First-principles data

[r2SCAN+rVV10] In3Ni2 (Immm): enthalpy of formation = 0.0 eV per atom [expt.: In3Ni2 (P-3m1): formation enthalpy = -104 kJ/mol (at 298 K)]
[r2SCAN meta-GGA] GeLi2Se3 (Imm2), (001) biaxial strain, ε_∥ = +2%, ε_⊥ = 0: strain energy = 4.259 meV per atom, ⟨σ_∥⟩ (tension positive) = 1.386 GPa
[r2SCAN meta-GGA] PdRuZn2 (P4/mmm): ρ = 10.34 g/cm3, average distance from each atom to its closest neighbor = 2.604 Å, unit-cell edge length a = 4.248 Å, unit-cell edge length c = 3.012 Å, mean bond length between the Ru site and its 8 nearest neighbours = 2.604 Å
[MACE-MPA-0 (machine-learned potential)] CdMgTe2 (R3m): enthalpy of formation = -0.7 eV per atom
[optB88-vdW] Au2BaSn2 (I4/mmm), +3% shear, axes [110] and [001]: density of states within about 0.2 eV of the Fermi energy = 0.483 states/eV per atom, strain energy = 1.747 meV per atom, shearing stress (τ) = 0.712 GPa
[DFT (PBEsol)] Mg3Y3PdSi2 (P-62m): B_0 = 78 GPa
[HSE06 hybrid DFT] CuO4Re (I-4): mean atomic volume = 26 Å³ per atom
[r2SCAN+D3(BJ)-ATM] CdBe3Te4 (R3m): calculated bandgap = 1.7 eV
[DFT (PBEsol)] Ni2RuW (I4/mmm): enthalpy of formation = 0.0 eV per atom
[DFT-LDA] SnPt3S4Se2Te2 (Cm) (remark: doubtful: it includes the strain energy of another functional's geometry): mixing energy relative to Pt2S2SeTe and Sn2S2SeTe in the Pm structure = -3.357 meV per atom
[HSE06 hybrid DFT] F4La2Se2Sr (I4/mmm): enthalpy of formation = -3.5 eV per atom
[HSE06 hybrid DFT] In2GaAuO6 (P-1): calculated lowest direct bandgap = 3.484 eV, arithmetic mean of the Voigt and Reuss shear moduli = 70.00 GPa, Young's modulus (Voigt–Reuss–Hill average) = 185.4 GPa, isotropic Poisson ratio (VRH) = 0.324, longitudinal acoustic velocity (polycrystalline average) = 5.611 km/s, v_t (polycrystal) = 2.862 km/s
[HSE06+D3(BJ)] Pt3Se10SnZr (P3m1), at p = 3 GPa: density of states within about 0.4 eV of the Fermi energy = 0.088 states/eV per atom
[r2SCAN meta-GGA] Mg2Rh4SiZn (P4/mmm): electrical resistivity at 300 K = 5 μΩ-cm
[r2SCAN meta-GGA] ScHfAu4 (P4/mmm): mean atomic volume = 18 Å³ per atom
[DFT-LDA] AsF5K2 (I4mm): mean atomic volume = 15 Å³ per atom